Compound  Symmetry  System  Method  Remark  Result  measured
MnSe2  P-3m1, trigonal  -  LDA+SOC  -  electronic density of states near the Fermi level (within about 0.2 eV) 0.678 states/eV per atom; maximum spin magnetic moment on a single atom 2.644 Bohr magnetons; maximum magnitude of the site-projected orbital moment 0.026 Bohr magnetons  MnSe2 (cubic, Pa-3): ordered moment = 5 μB (for Mn, 4.2 K)
HfZrTi2Ni4Si4  Cm, monoclinic  under uniaxial strain of +1.6% in the [100] direction  r2SCAN  -  average volume per atom 14.5 Å^3/atom  -
MnZrF6  R-3, rhombohedral  -  PBEsol  -  Voigt–Reuss–Hill shear modulus 20.69 GPa; isotropic Young's modulus in the Voigt–Reuss–Hill (VRH) scheme 40.63 GPa; c11 37.41 GPa; c12 -14.18 GPa; c13 10.67 GPa; c33 41.83 GPa  -
Au4CoGa  Cmmm, orthorhombic  -  r2SCAN  -  longitudinal sound speed in the polycrystalline material 3.322 km/s; v_t (polycrystal) 1.208 km/s; Debye temperature Θ_D from the average sound velocity 161.4 K  -
NaInHfF6  P312  +3% biaxial strain in the (10-10) plane  HSE06+BSE  -  E_b^exc of the direct-exciton ground state 1.344 eV; excitation energy of the lowest-lying bright excitonic state 4.340 eV; n at 589 nm including e–h interaction 1.739  -
PdNiSn2  P4mm, tetragonal  (001)-plane biaxial strain: +4.5%  PBEsol  -  average volume per atom 18.7 Å^3/atom  -
BaSi4O9  C2, monoclinic  -  BLYP  -  calculated band gap E_g 4.60 eV  -
Mg2AuInS4  I-42m, tetragonal  +3% (001) biaxial strain, out-of-plane dimension fixed  PBEsol  doubtful  directionally averaged hole effective mass (harmonic mean) 0.461 m_0  -
cubic WC  -  -  r2SCAN  -  bulk elastic modulus 383 GPa  WC (P-6m2): bulk modulus = 421 GPa
Co2N  Pbcn, orthorhombic  -  r2SCAN  -  theoretical density 8.247 g/cm3; mean distance to the closest neighbouring atom 1.851 Å; unit-cell parameter a 4.209 Å; b 5.322 Å; unit-cell edge length c 4.742 Å; ⟨d_NN⟩ (Co site, 3-fold coordination) 1.878 Å  Co2N (Pnnm): density = 7.66 g/cm³ (X-ray density)
Pb2AlTaO6  P4/mmm  P4/mmm order with 67% unlike pairs  DD-r2SCANH  -  calculated band gap E_g 3.37 eV  -
LiNbO3-type ZnGeO3  R3c  -  SevenNet-l3i5 (machine-learned potential)  -  average volume per atom 10.0 Å^3/atom  -
Au3NbSeTe3  R3m  -  PBEsol  doubtful  electron effective mass 0.55 m_0  -
delta-Al3Ni2  P-3m1  +0.75% shear strain between [1-100] and [0001]  HSE06  -  electronic density of states near the Fermi level (within about 0.2 eV) 0.203 states/eV per atom  -
P  P42/mnm  -  vdW-DF3-opt2  -  total energy with respect to the Pa-3 structure -436.2 meV/atom  -
SeO2  Pmc21, orthorhombic  -  rev-vdW-DF2  doubtful: it relaxed to a cell whose proportions differ from the given one's by over 8%  average volume per atom 14.2 Å^3/atom  SeO2 (P42/mbc): volume = 14.58 Å³/atom (139 K, diffraction)